Within HSE06@PBE, a 2D slab of LuLaGeI2 (in-plane strain: -1.2%, biaxial) is found to have a calculated smallest direct gap of 0.837 eV.
Ge2N2O (Cmc2_1) was studied in LDA, where its calculated smallest direct gap equals 3.127 eV.
GaIn2ScO6 (R3) (ε_biax = +1.5% in the (0001) plane) was studied in PBE, where its calculated smallest direct gap equals 2.154 eV.
ordered Ti0.5Zr0.5S2 (P3m1) (-0.75% strain applied along the [11-20] axis) was studied in HSE06, where its calculated smallest direct gap equals 1.175 eV.
Within r2SCAN, cubic potassium niobate (ε_biax = -1% in the (001) plane) is found to have a calculated smallest direct gap of 2.659 eV.
Within rSCAN, ordered Hf0.5Zr0.5Br2Cl2 (P2) (+1.5% strain applied along the [100] axis) is found to have a calculated smallest direct gap of 3.226 eV.
Within HSE06, ZrLaKO4 (P4/nmm) (lattice parameters set to KLaTiO4 values) is found to have a calculated smallest direct gap of 4.979 eV.
α-NaAlO2 (R-3m) (-1% uniaxial strain along [1-100]) was studied in PBE0@PBE, where its calculated smallest direct gap equals 7.199 eV.
Within LDA, LiNaTe (P4/nmm) is found to have a calculated smallest direct gap of 2.379 eV.
ordered Mg0.5Zn0.5Se0.5Te0.5 (P3m1) was studied in HSE06@PBE, where its calculated smallest direct gap equals 2.537 eV.
Within HSEsol, AlBP2 (R3m) is found to have a calculated smallest direct gap of 2.305 eV.
Within PBEsol, zinc blende Si0.5Ge0.5 (F-43m) (ε_biax = +0.8% in the (001) plane) is found to have a calculated smallest direct gap of 1.472 eV.
Within AM05, matlockite (PbFCl) (pressurized to 4 GPa) is found to have a calculated smallest direct gap of 3.476 eV. In the lab, PbFCl (P4/nmm) at ambient pressure shows a band gap of 5.2 eV (single crystal, reflection spectroscopy).
A sheet of Sb (+2% biaxial strain in its plane) was studied in LDA+SOC, where its calculated smallest direct gap equals 0.206 eV.
AlLaP2 (P3m1) was studied in GW (G0W0 from PBE), where its calculated smallest direct gap equals 1.481 eV.
Rb3TaO8 (I-42m) (+2.4% uniaxial strain along [100]) was studied in LDA, where its calculated smallest direct gap equals 3.577 eV.